Mn3Ge (Pm-3m, No. 221) by GGA-PBEsol => density of states within about 0.4 eV of the Fermi energy 1.089 states/eV per atom, spin polarization P close to the Fermi level 47.61 %, highest spin moment of any atom 1.677 μB; vs lab value: Mn3Ge (P63/mmc): ordered moment 2.2 μB (for Mn, give or take 0.1, at 10 K, by polarised neutron diffraction, on a single crystal)
Pt2SnSe6 (P-3m1, No. 164) by rSCAN => density of states within about 0.4 eV of the Fermi energy 0.120 states/eV per atom
NbTaAsP (Imm2, No. 44) by PBE+SOC => density of states within about 0.4 eV of the Fermi energy 0.224 states/eV per atom
TaW2N3 (R32), under +2% of biaxial strain in the (0001) plane by GGA-PBEsol => density of states within about 0.4 eV of the Fermi energy 0.465 states/eV per atom
ZrCl (zirconium(I) chloride), freestanding sheet by WC (remark: doubtful) => density of states within about 0.4 eV of the Fermi energy 0.243 states/eV per atom
Ni3Cu3Sn2 (Pmm2), Pt substituting for Cu (site 2 of 2), 1 in 12 by GGA-PBEsol => density of states within about 0.4 eV of the Fermi energy 0.528 states/eV per atom
NbSe2 (niobium(IV) selenide) (P63/mmc, No. 194), neutral missing selenium atom, 24-atom simulation cell by optB86b-vdW (remark: doubtful) => density of states within about 0.4 eV of the Fermi energy 0.582 states/eV per atom
MoW7 (P-4m2, No. 115) by LDA => density of states within about 0.4 eV of the Fermi energy 0.477 states/eV per atom
HfSiTe (hafnium silicon telluride) (P4/nmm, No. 129) by LDA => density of states within about 0.4 eV of the Fermi energy 0.234 states/eV per atom
Mo4TaSc (F-43m, No. 216) by WC => density of states within about 0.4 eV of the Fermi energy 0.579 states/eV per atom
WGeSi (I4mm), Zn substituting for Ge, 1 in 9 by GGA-PBEsol => density of states within about 0.4 eV of the Fermi energy 0.244 states/eV per atom
MoCrCN (P3m1, No. 156) by r²SCAN (remark: doubtful) => density of states within about 0.4 eV of the Fermi energy 0.467 states/eV per atom
silver subfluoride (Ag2F) (P-3m1, No. 164) by PBE+D4 => density of states within about 0.4 eV of the Fermi energy 0.125 states/eV per atom
SnGe2Si11C2 (Cm) by GGA-PBE => density of states within about 0.4 eV of the Fermi energy 0.152 states/eV per atom, ΔH_mix relative to Ge3Si11C2 (Cm) and Sn3Si11C2 (Cm) 22.89 meV/atom
GaTi2As3 (P-6m2, No. 187) by GGA-PBE => density of states within about 0.4 eV of the Fermi energy 0.502 states/eV per atom
Pt4NiSi5 (P3m1), Al substituting for Si (site 2 of 5), 20% Al by optB88-vdW => density of states within about 0.4 eV of the Fermi energy 0.369 states/eV per atom
W7TaN8 (Pm, No. 6), tungsten-site titanium (site 1 of 7), 1-in-14 replacement by r²SCAN => density of states within about 0.4 eV of the Fermi energy 0.419 states/eV per atom
TiZr2N3 (Immm, No. 71), nitrogen-site oxygen (site 1 of 2), 6.67% O-doped by RPBE => density of states within about 0.4 eV of the Fermi energy 0.389 states/eV per atom
CsCl-type ZnLa, lanthanum-site strontium, 1-in-16 replacement by GGA-PBE => density of states within about 0.4 eV of the Fermi energy 0.978 states/eV per atom
niobium indium carbide MAX phase (P63/mmc, No. 194), neutral indium self-interstitial, 32-atom simulation cell by GGA-PBE => density of states within about 0.4 eV of the Fermi energy 0.453 states/eV per atom
ScOs2 (P63/mmc) by WC => density of states within about 0.4 eV of the Fermi energy 0.902 states/eV per atom
Hf2SSe2Te, hafnium-site niobium (next to 2 S, 2 Se and 2 Te) in a sheet, 25% Nb-doped by r²SCAN => density of states within about 0.4 eV of the Fermi energy 0.346 states/eV per atom
Ni2B (I4/mcm), neutral B vacancy, 24-atom cell by GGA-PBE => density of states within about 0.4 eV of the Fermi energy 0.751 states/eV per atom
Al4Cu2NiIr (Cmmm, No. 65) by GGA-PBE => density of states within about 0.4 eV of the Fermi energy 0.337 states/eV per atom